Computed values

When MgCdSSe (space group Pmm2) (biaxial ε_∥ = -3%, (001) plane) is calculated with PBEsol, the static dielectric constant ε_0 is 8. We ran PBEsol on NaAsF6 (space group Fm-3m) and found that its static dielectric constant ε_0 is 3. Experiment gives unstrained KMgF3 (Pm-3m) a static permittivity of 5.39 (single crystal, infrared reflectivity at room temperature). We ran PBEsol on parascandolaite (KMgF3) (biaxial ε_∥ = +1%, (001) plane) and found that its static dielectric constant ε_0 is 7. When spinel MgRh2O4 is calculated with PBE (remark: doubtful), the static dielectric constant ε_0 is 11. When WS2 (space group P6_3/mmc) (ε_biax = +2% in the (0001) plane, all other strains zero) is calculated with PBE+D3(BJ), the static dielectric constant ε_0 is 12. Experimentally, unstrained HgO (Pnma) has a static permittivity of 12.6 (298 K, red form, at 100 kHz). When HgO (space group P3221) (+0.75% uniaxial strain along [1-100]) is calculated with r2SCAN+D3(BJ)-ATM, the static dielectric constant ε_0 is 10. In the lab, HfO2 (phase not stated) shows a static permittivity of 25 (bulk value). When HfO2 (space group P42/nmc) is calculated with r2SCAN (remark: doubtful: two programs disagree under PBEsol), the static dielectric constant ε_0 is 121. When SnPtS4 (space group C2/m) (biaxial ε_∥ = -1.5%, (001) plane) is calculated with PBE+D3(BJ), the static dielectric constant ε_0 is 16.